Simulation summary

crystal; space group; system; measured; functional; remark; highest zone-center phonon frequency [cm-1]
Mg4Co2NiZn; R-3m; -; -; SevenNet-l3i5 (machine-learned potential); without LO-TO splitting; 278
Cu4CdAl; C2/m; -; -; DFT (PBEsol); without LO-TO splitting; 297
orthorhombic Hg₂KPSe₄; I222, No. 23; -; -; DFT (PBEsol); without LO-TO splitting; 406
Pd9NiAg2; P4/mmm; -; -; PET-OMat-S (machine-learned potential); without LO-TO splitting; 212
tetragonal NiTi₇; I4/mmm, No. 139; -; -; MEAM (force field); "doubtful: it relaxed to a cell whose proportions differ from the given one's by over 8%; without LO-TO splitting"; 942
cubic InCd₃; Pm3̄m, No. 221; +2.4% biaxial strain in (001), no Poisson relaxation; -; DFT (PBEsol); without LO-TO splitting; 112
triclinic C₉H₈INO₂S; P1̄, No. 2; at 6 GPa; -; r2SCAN+D3(BJ); without LO-TO splitting; 3204
tetragonal WLa₂; I4/mmm, No. 139; -; -; DFT (PBEsol); without LO-TO splitting; 139
monoclinic VTiB₆; Cm, No. 8; -; -; DFT (PBEsol); without LO-TO splitting; 854
orthorhombic Sn₂ScLa₂; Immm, No. 71; -; -; DFT (PBEsol); without LO-TO splitting; 236
rhombohedral CoCd₆; R3̄, No. 148; -; -; SevenNet-l3i5 (machine-learned potential); without LO-TO splitting; 140
tetragonal Ga₂Fe₅Si; I4/mmm, No. 139; -; -; DFT (PBEsol); without LO-TO splitting; 372
tetragonal NiMn₂Si; I4/mmm, No. 139; -; -; DFT-LDA; without LO-TO splitting; 364
TaW7; I4/mmm; -; -; DFT (PBEsol); without LO-TO splitting; 212
SrCdYTaO6; F-43m; -; -; SevenNet-0 (machine-learned potential); without LO-TO splitting; 865
Fe3RhSi4; R3; -; -; HSE12s; "doubtful; without LO-TO splitting"; 406
hexagonal InMnNb; P6₃/mmc, No. 194; -; -; DFT (PBEsol); without LO-TO splitting; 232
wurtzite ZnS; P63mc; -1.5% biaxial strain in the (11-20) plane; unstrained ZnS (F-43m): highest zone-centre phonon 278 cm⁻¹ (at 16 K, by Raman scattering); CHGNet 0.3.0 (machine-learned potential); without LO-TO splitting; 285
WMoRuIr5; Pmm2; -; -; PET-OMAD-S (machine-learned potential); without LO-TO splitting; 223
tetragonal PbLi₂GeSe₄; I4̄2m, No. 121; -; -; r2SCAN meta-GGA; without LO-TO splitting; 352
rhombohedral CsCl₃; R3̄m, No. 166; -; -; PET-OMAD-S (machine-learned potential); without LO-TO splitting; 267
tetragonal InPd₂Hf; P4/mmm, No. 123; ε_[100] = +0.75%, uniaxial; -; r2SCAN meta-GGA; without LO-TO splitting; 164
trigonal ZnAuLaAs₂; P3m1, No. 156; -; -; DFT (PBEsol); without LO-TO splitting; 193
KRuO3; R-3; -; -; MACE-MPA-0 (machine-learned potential); without LO-TO splitting; 559
cubic TiZr₃Se; Pm3̄m, No. 221; -; -; N12; without LO-TO splitting; 422
tetragonal Zn₂SeO; P4̄m2, No. 115; -; -; PBEsol+U+D4; without LO-TO splitting; 465
Ba4SbTe2Br; I4/mmm; -; -; PET-OMAD-S+D3(BJ) (machine-learned potential); without LO-TO splitting; 118
RbKZnSe; F-43m; -; -; HSE06 hybrid DFT; without LO-TO splitting; 105
TaWRhNi5; Amm2; -; -; MACE-MPA-0 (machine-learned potential); without LO-TO splitting; 234
AgCuNiSn; Pmmm; -; -; PET-OMat-S (machine-learned potential); without LO-TO splitting; 191
triclinic C₁₂H₁₂N₂Te₂; P1̄, No. 2; -; -; rVV10; without LO-TO splitting; 3115
trigonal Co₈MoNb₂Ta; P3m1, No. 156; -; -; MACE-MPA-0 (machine-learned potential); without LO-TO splitting; 305